DFT results

Calculations on Ga2Al5As7 (R3m) with DFT-HSE06 yield a computed minimum direct band gap of 2.094 eV. Calculations on PdSiSe3 (C2/m) (+2% uniaxial strain along [100]) with vdW-DF2 yield a computed minimum direct band gap of 1.238 eV. With DFT-PBEsol, we obtain for Hf2TiSiO8 (Cmm2) a computed minimum direct band gap of 2.108 eV. With HSE06@PBE, we obtain for HfZrO2Se2 (Pmm2) (at 2.5 GPa) a computed minimum direct band gap of 1.836 eV. With DFT-HSE06, we obtain for K5AuP2 (R-3m) a computed minimum direct band gap of 1.890 eV, an isotropic shear modulus μ (Hill approximation) of 9.16 GPa, a VRH-averaged elastic modulus E of 24.12 GPa, a c11 of 38.25 GPa, a c12 of 18.82 GPa and a c13 of 7.06 GPa. With DD-r2SCANH, we obtain for RbMgAgTe2 (Cmme) a computed minimum direct band gap of 3.539 eV. Calculations on scheelite-type yttrium vanadate (I4_1/a) (ε_[001] = -1.5%, uniaxial) with DD-RSH-CAM yield a computed minimum direct band gap of 5.775 eV. Experimentally, unstrained YVO4 (I41/amd) has an optical gap of 4.0 eV (absorption edge, approximate). Calculations on MgZn2O3 (P-3m1) with HSEsol yield a computed minimum direct band gap of 3.254 eV. Measurements on MgZn2O3 (alloy, P63mc) find a band gap of 3.99 eV (film, optical transmission). Calculations on Li2HfF6 (lithium hexafluorohafnate) (P-31m) (at 6 GPa) with QSGW (remark: doubtful: the step to a band edge, which was taken from another method's bands, may not hold here) yield a computed minimum direct band gap of 14.04 eV. With Hartree-Fock, we obtain for AgAl3P2Se2 (P-4m2) (at the lattice parameters of AgAl3As2Se2) a computed minimum direct band gap of 8.074 eV. Calculations on ZrO2 (zirconium(IV) oxide) (P3_121) (at the lattice parameters of TiO2) with WC yield a computed minimum direct band gap of 4.860 eV. In experiments on unstrained ZrO2 (monoclinic, P21/c), the smallest direct gap is 5.3 eV (electron energy loss spectroscopy). Calculations on In2Al4As5Bi (P3m1) with DFT-HSE06 yield a computed minimum direct band gap of 0.354 eV. Calculations on tetragonal thallium indium telluride ((100) in-plane biaxial strain of -3%) with GW (G0W0 from PBE) yield a computed minimum direct band gap of 1.153 eV. Calculations on Y4Hf3Zr3O18 (Cm) with r2SCAN0 yield a computed minimum direct band gap of 5.603 eV. Calculations on K2BaPb2Te4 (C2/m) with DFT-HSE06 yield a computed minimum direct band gap of 1.165 eV. Calculations on GeSe2 (P41212) with rev-vdW-DF2 yield a computed minimum direct band gap of 1.192 eV. In the lab, GeSe2 (P21/c) shows a band gap of 2.5 eV (crystalline).